- MnP-type NiGe: MACE-MPA-0 (machine-learned potential) cell volume per atom 13.7 Å³/atom [lab value: volume 13.40 Å³/atom (diffraction)]
- CoTiSb in R3m, #160, Ge substitutional on Sb (Ge_{Sb}), under -2% of biaxial strain in the (111) plane (on the ordered crystal's own axes), 1 in 8: PBEsol computed largest energy gap near the Fermi level 1.003 eV, computed HOMO-LUMO gap 0.000 eV
- TaNI in P3m1, #156, atomically thin sheet, 1 layer: PBE+D3(BJ) computed band gap 0.00 eV
- Tc2NbTa (110) surface in Fm-3m, #225, 4.5 Å film: SevenNet-0 (machine-learned potential) surface energy γ 1.82 J/m²
- TiSi (110) surface in Fm-3m, #225, 9.0 Å film: r²SCAN WF 4.59 eV
- Ga3As2P (100) surface in I-4m2, #119, 10.0 Å film: PBE surface energy γ 0.63 J/m²
- wurtzite CuI in P6_3mc, #186, neutral H interstitial defect (H_{i}), 36-atom cell: PBEsol computed largest energy gap near the Fermi level 1.410 eV, computed HOMO-LUMO gap 0.000 eV [lab value: undoped CuI (γ, zincblende, F-43m): band gap 3.12 eV (0 K, direct)]
- SnZnCo2 (110) surface in P4/mmm, #123, 8.6 Å film: PBEsol WF 4.66 eV
- monoclinic NbTe2 in C2/m, #12, neutral missing Te atom (v_{Te}) (site 3 of 3), 27-atom cell: PBEsol average nearest-neighbor outward relaxation at the defect site 0.012 Å, largest atomic shift in the host crystal 0.154 Å
- MoW2Nb in Pmmm, #47, Ta substitutional on Nb (Ta_{Nb}), 25% Ta: WC density of states within about 0.4 eV of the Fermi energy 0.451 states/eV per atom
- Ag3Au (11-20) surface in R-3m, #166, 7.2 Å film: BLYP (remark: doubtful: it includes the strain energy of another functional's geometry) surface energy γ 0.66 J/m²
- In2TeS in Pmn21, (100) surface, 8.4 Å film: PBEsol computed smallest valence-to-conduction band gap at the same k-point 1.180 eV
- GeSb2SeTe3 in R3m, #160, atomically thin sheet, 2 layers: rev-vdW-DF2 ⟨dNN⟩ 2.936 Å, thickness d from the bottommost to the topmost atom 24.68 Å, average interlayer spacing 13.68 Å
- rhombohedral GeSe (11-20) surface in R3m, #160, 21.5 Å film: r²SCAN (remark: doubtful: it includes the strain energy of another functional's geometry) surface energy γ 0.25 J/m²
- NbWSe2Te2 in P3m1: rev-vdW-DF2 (remark: doubtful: the average over energy may be far from the value at the Fermi level itself, and can even change the other way) density of states within about 0.4 eV of the Fermi energy 0.456 states/eV per atom
- NiPtIr2Si4 in Pm, #6, neutral missing Si atom (v_{Si}) (site 4 of 4), 32-atom cell: PBE density of states within about 0.4 eV of the Fermi energy 0.315 states/eV per atom